r2SCAN predicts that orthorhombic lanthanum sulfofluoride (Pnma) has a theoretical widest band gap in the vicinity of the Fermi level of 3.405 eV and a theoretical energy of the lowest unoccupied state relative to the highest occupied state of 3.405 eV. In the lab, LaSF (P4/nmm) shows a band gap of 2.71 eV (powder, diffuse reflectance).
PBEsol+U predicts that Mn at the In position in tetragonal copper indium ditelluride (I-42d) (25% Mn) (remark: doubtful: the moment doesn't fit the electron count, so bands are partly filled on this k-mesh) has a theoretical widest band gap in the vicinity of the Fermi level of 0.224 eV and a theoretical energy of the lowest unoccupied state relative to the highest occupied state of 0.000 eV. In experiments on undoped CuInTe2 (I-42d), the band gap is 1.06 eV.
r2SCAN predicts that a neutral H interstitial in Ca2LaFeO6 (R-3) (40-atom cell) (remark: not the ground state) has a theoretical widest band gap in the vicinity of the Fermi level of 0.666 eV and a theoretical energy of the lowest unoccupied state relative to the highest occupied state of 0.666 eV.
CAM-B3LYP predicts that Rh at the Y position in thortveitite-type YPS (1 in 6) has a theoretical widest band gap in the vicinity of the Fermi level of 7.688 eV and a theoretical energy of the lowest unoccupied state relative to the highest occupied state of 7.688 eV.